Calculated properties

When ordered Sn₀.₅Ge₃.₅C (I4̄m2) (+1.5% [100] uniaxial strain, lateral dimensions fixed) is calculated with GFN1-xTB (tight binding), the calculated bandgap energy is 0.00 eV. When Co1 Cu4 Ru3 (P4mm) is calculated with PBEsol, the calculated bandgap energy is 0.00 eV. We ran PBEsol+SOC on Fe1 Ir3 Pd3 Pt1 (Pmm2) (parallel spin alignment) and found that its calculated bandgap energy is 0.00 eV. We ran r2SCAN+rVV10 on YbNi2Ge2 (I4/mmm) (+1.5% uniaxial strain along [001]) (remark: 4f levels left out) and found that its calculated bandgap energy is 0.00 eV. When unstrained YbNi2Ge2 (I4/mmm) is measured, the band gap is 0 eV (a metal, no gap). We ran PBEsol on VAu5As (P4/mmm) (on the lattice of VPd5As) and found that its calculated bandgap energy is 0.00 eV. When Mo1 P2 V1 (P3̄m1) is calculated with r2SCAN, the calculated bandgap energy is 0.00 eV. We ran HSE06 on Sn3 Ti5 (P6₃/mcm) and found that its calculated bandgap energy is 0.00 eV. We ran evGW0@PBEsol on Se4 Sn1 Zn2 (I4̄2m) and found that its calculated bandgap energy is 1.81 eV. When Co4PtMn3 (R3m) is calculated with PBEsol+DMFT, the calculated bandgap energy is 0.00 eV. We ran HSE06 on Nb1 Pt4 S6 Se4 (P3m1) (+2.4% [112̄0] uniaxial strain, lateral dimensions fixed) and found that its calculated bandgap energy is 0.00 eV. When MgIn7La4Pt2Li2 (P1) (-1.5% biaxial strain in the (001) plane, other dimensions held) is calculated with HSE06, the calculated bandgap energy is 0.00 eV. We ran r2SCAN0 on layered perovskite Sr₂Nb₂O₇ (Cmc2₁) (-3% [100] uniaxial strain) and found that its calculated bandgap energy is 5.48 eV. Experiment gives unstrained Sr2Nb2O7 (layered perovskite, Cmc21) a band gap of 4.0 eV. We ran SG4 on Ag1 Pd5 Se1 (P4/mmm) and found that its calculated bandgap energy is 0.00 eV. We ran optB88-vdW on As2 Cr1 Zr6 (P6̄2m) and found that its calculated bandgap energy is 0.00 eV. When ordered BiSb₂O₄Br₀.₅Cl₀.₅ (I4/mmm) is calculated with evGW@r2SCAN, the calculated bandgap energy is 1.69 eV. We ran r2SCAN on ordered Ta₀.₅Nb₀.₅Pd₃ (P6̄m2) (biaxial ε_∥ = +1%, (112̄0) plane) and found that its calculated bandgap energy is 0.00 eV. When Bi1 Li3 O4 (I4̄3m) is calculated with GW (G0W0 from r2SCAN), the calculated bandgap energy is 3.33 eV. We ran PBEsol on Ba3 O7 V2 (I4/mmm) (in the ferromagnetic phase) and found that its calculated bandgap energy is 0.00 eV. When high tridymite (SiO₂) (sheared by +1.2% between the [11̄00] and [0001] axes) is calculated with HSE06, the calculated bandgap energy is 7.18 eV. Measurements on unstrained SiO2 (quartz, P3121) find a band gap of 9.0 eV (approximate). When Cs3 Nb1 O8 (I4̄2m) (constrained to the Rb₃NbO₈ lattice) is calculated with GW (G0W0 from HSE06), the calculated bandgap energy is 6.09 eV. When Cr1 Mo6 Ta1 (Cmmm) is calculated with HSE06, the calculated bandgap energy is 0.00 eV. We ran HSE06 on Cd1 Pd7 (Fm3̄m) ((110) biaxial strain, ε_∥ = +2.4%, ε_⊥ = 0) and found that its calculated bandgap energy is 0.00 eV. We ran LDA on Al5 As4 In1 P2 (P3m1) and found that its calculated bandgap energy is 1.38 eV. We ran r2SCAN on Ag1 F6 Rb1 (R3̄m) (remark: doubtful: two programs disagree under PBEsol) and found that its calculated bandgap energy is 1.86 eV. When Pb4Cd2TeSSe4 (C2) (-0.8% biaxial strain in the (100) plane) is calculated with M06-SX, the calculated bandgap energy is 0.84 eV. We ran HSE12s on Hf1 La1 O6 Sb1 (P312) and found that its calculated bandgap energy is 5.49 eV. We ran HSE06 on ordered In₀.₅Al₀.₅As (P3m1) and found that its calculated bandgap energy is 1.18 eV. We ran PBEsol on Cs2 I6 Ru1 (Fm3̄m) and found that its calculated bandgap energy is 0.00 eV. We ran LDA on Bi1 Sb1 Se3 (Cc) and found that its calculated bandgap energy is 0.22 eV. When As2 In3 P1 (Imm2) (biaxial ε_∥ = -0.8%, (001) plane) is calculated with LDA, the calculated bandgap energy is 0.00 eV. In the lab, unstrained As2 In3 P1 (alloy, F-43m) shows a band gap of 0.7 eV (0 K, transmission edge and photoluminescence). We ran HSE06 on Li2 O1 (P4₂/mnm) and found that its calculated bandgap energy is 5.19 eV. In the lab, Li2 O1 (Fm-3m) shows an optical gap of 6.6 eV (optical absorption). When FeO2Br (C2/m) (on the lattice of FeO2I) is calculated with PBEsol+DMFT, the calculated bandgap energy is 1.85 eV.